{"formula": "ordered AsSbSe1.5Te1.5", "sg": "Cm, #8", "xc": "PBE+D3(BJ)", "formation energy [eV/atom]": -0.11}
{"formula": "NbTa2TiC4", "sg": "R3m, #160", "xc": "r2SCAN meta-GGA", "density of states within about 0.2 eV of the Fermi level [states/eV per atom]": 0.294}
{"formula": "ordered NbW0.5Mo1.5", "sg": "Cmm2, #35", "case": "(001) in-plane biaxial strain of -3%", "xc": "SevenNet-l3i5 (machine-learned potential)", "volume [Å³/atom]": 16.3}
{"formula": "BiSbTe3", "sg": "R3m, #160", "case": "(0001) in-plane biaxial strain of -1.5%", "xc": "PBE+D3(BJ)", "lowest optical phonon at the zone centre (negative if imaginary) [cm⁻¹]": 46.54}
{"formula": "ordered AlSe0.5S0.5", "case": "nanosheet, in the unit cell of Ga2SeS", "xc": "DFT (PBEsol)", "remark": "without LO-TO splitting", "highest zone-center phonon [cm-1]": 471}
{"formula": "AlMoCo6", "sg": "P-6m2", "case": "+1.6% biaxial strain in the (11-20) plane", "xc": "r2SCAN meta-GGA", "remark": "doubtful", "calculated band gap [eV]": 0.00}
{"formula": "KMnSnF7", "sg": "Cmcm", "xc": "PBE+U", "formation energy [eV/atom]": -2.96}
{"formula": "Na5Cl3Br2", "sg": "Immm", "xc": "PET-OMat-S (machine-learned potential)", "shear modulus (Hill average) [GPa]": 12.99, "Young's modulus (Hill average) [GPa]": 32.52}
{"formula": "silicon carbide", "sg": "R3m, #160", "xc": "AM05", "density of states within about 0.2 eV of the Fermi level [states/eV per atom]": 0.140}
{"formula": "Hf2TiSe6", "case": "sheet, +1% uniaxial strain in its plane, at right angles to a shortest lattice vector", "xc": "DFT-LDA", "calculated band gap [eV]": 0.00}
{"formula": "In2AuCo2", "sg": "P3m1, #156", "xc": "r2SCAN meta-GGA", "remark": "doubtful: it includes the strain energy of another functional's geometry", "formation energy [eV/atom]": 0.11}
{"formula": "cubic BiAlO3", "case": "P = 2.5 GPa", "xc": "r2SCAN+SOC", "electron effective mass [m_e]": 0.22}
{"formula": "platinum disulfide", "sg": "P-3m1, #164", "case": "under uniaxial strain of +3% in the [1-100] direction, other dimensions fixed", "experiment": "PtS2 (P-3m1): highest zone-centre phonon 343 cm⁻¹ (film, Raman)", "xc": "GFN1-xTB (tight binding)", "remark": "without LO-TO splitting", "highest zone-center phonon [cm-1]": 316}
{"formula": "HfZr3O8", "sg": "R-3m", "xc": "SevenNet-0 (machine-learned potential)", "formation energy [eV/atom]": -3.36}
{"formula": "ordered W0.5Mo0.5O3", "sg": "P4/mmm, #123", "xc": "PET-OMat-S (machine-learned potential)", "shear modulus (Hill average) [GPa]": 127.3, "Young's modulus (Hill average) [GPa]": 316.8, "elastic constant C11 [GPa]": 561.9, "elastic constant C12 [GPa]": 29.42, "elastic constant C13 [GPa]": 28.07, "elastic constant C33 [GPa]": 561.4}
{"formula": "TaYB4", "sg": "Pmmm, #47", "xc": "PET-OMAD-S (machine-learned potential)", "shear modulus (Hill average) [GPa]": 187.2, "Young's modulus (Hill average) [GPa]": 436.3, "Poisson's ratio (Hill average)": 0.166, "longitudinal speed of sound in a polycrystal [km/s]": 7.406, "transverse speed of sound in a polycrystal [km/s]": 4.689, "elastic Debye temperature [K]": 708.6}